Computed values

crystal; symmetry; case; method; remark; result; expt.
2H-WS2; P63/mmc; -; DFT (LDA); -; calculated minimum direct band gap 1.911 eV; smallest direct gap 1.98 eV (300 K, A exciton transition energy, exciton binding not added)
tetragonal lanthanum oxide iodide (LaOI); #129; -; PBE+D3(BJ); -; calculated bandgap energy 3.33 eV; band gap 4.82 eV (powder, diffuse reflectance)
tetragonal MgV4Ru; #140; -; DFT-PBE; -; "cell length a 5.958 Å; lattice parameter c 10.93 Å"; -
monoclinic Mg3Al2N4; #15; (100)-plane biaxial strain: +3%; GLLB-SC; -; average electron effective mass 0.29 m0; -
rhombohedral MgSnSSe; #160; in the unit cell of MgPbSSe; mBJ; -; calculated bandgap energy 1.03 eV; -
diamond-cubic germanium; #227; -; PBE+SOC; -; average volume per atom 24.6 Å³ per atom; volume 22.64 Å³/atom (298 K, diffraction)
TaHfS3Te; P3m1; at 0.5 GPa; DFT-PBEsol; -; electronic density of states near the Fermi level (within about 0.2 eV) 0.527 states/eV per atom; -
orthorhombic lead zirconate titanate 50/50 (Pb2ZrTiO6); #25; -; DFT-PBEsol; without LO-TO splitting; highest-frequency Γ mode without LO–TO splitting 714 cm-1; -